C22H18N4O2 (P-1): calculated and measured properties

### Volume
| source | value | notes |
|---|---|---|
| r²SCAN+rVV10 | 9.16 Å³/atom | calculated |
| lab | 9.65 Å³/atom | 100 K, diffraction |